OFR2 gives Hg3ZnS2Te2 in P3m1 (-2.4% biaxial strain in the (0001) plane) a volume of 27.6 Å3/atom.

In the lab, unstrained ZrRuSi (P-62m) shows a volume of 15.78 Å³/atom (diffraction). r2SCAN gives ZrRuSi in P-62m (uniaxial strain ∥ [11-20]: +3%) a volume of 16.1 Å3/atom.

When GaSe (P63/mmc) is measured, the volume is 24.13 Å³/atom (diffraction). PBEsol predicts that GaSe in Fm-3m has a volume of 20.0 Å3/atom.

r2SCAN predicts that GeTa4C4Sn in I-4 has a volume of 16.1 Å3/atom.

mBEEF predicts that Sn4Pb2STe5 in P3m1 (uniaxial strain ∥ [11-20]: -1.5%) has a volume of 31.8 Å3/atom.

MACE-MPA-0 (machine-learned potential) gives Y3Pd2Mg7 in R-3m a volume of 23.3 Å3/atom.

When Ga2S3 (Cc) is measured, the volume is 21.34 Å³/atom (294 K, diffraction). PET-MAD-S 1.6+D3(BJ) (machine-learned potential) predicts that α′-Ga2S3 in Cc has a volume of 21.4 Å3/atom.

r²SCAN+D3(BJ) predicts that I2Br in C2 (-1% uniaxial strain along [100]) has a volume of 40.3 Å3/atom.